DFT results

[rigid-ion Morse (force field)] kappa-aluminium oxide, under +4.5% shear between [001] and [010]: strain energy = 5.861 meV atom⁻¹, stress in shear = 4.793 GPa
[DFT (LDA)] SnMgO₂ (P4mm): formation enthalpy = -2.01 eV atom⁻¹
[DFT (LDA)] SnTiCa₂O₆ (P4/mmm): formation enthalpy = -2.95 eV atom⁻¹
[MACE-MPA-0 (machine-learned potential)] SnTiBa₂O₆ (Pmm2), -0.75% biaxial strain parallel to (001): volume = 13.9 Å^3/atom
[DFT-r2SCAN] NbHfO₄ (P4̄m2), uniaxially strained by -0.75% along [100]: DOS near E_F (about ±0.2 eV) = 0.665 states/eV per atom
[PET-MAD-S 1.6 (machine-learned potential)] Mg2MoN2I (P-6m2) (remark: doubtful: it relaxed to a cell whose proportions differ from the given one's by over 8%): volume = 15.0 Å^3/atom
[PBE+D4] AlIn₆As₇ (I4̄m2): computed bandgap energy = 0.00 eV
[LAK] SnGeCO (R3m): computed direct gap E_g,dir = 2.126 eV
[DFT-PBEsol] Fe₂BiTiO₆ (C2/m) (remark: not the ground state): formation enthalpy = -1.45 eV atom⁻¹
[PET-OMat-S (machine-learned potential)] IrTa₂ (I4/mcm): lowest optical-branch frequency at the BZ center (negative for an imaginary mode) = 67.80 1/cm
[DFT-PBEsol] CoVSi (F4̄3m): volume = 12.8 Å^3/atom; vs expt.: CoVSi (Pnma): volume 12.23 Å³/atom (293 K, diffraction)
[DFT-r2SCAN] GaZnPS (R3m), -1% biaxial strain parallel to (0001): strain energy = 2.570 meV atom⁻¹, mean in-plane stress (negative in compression) = -1.933 GPa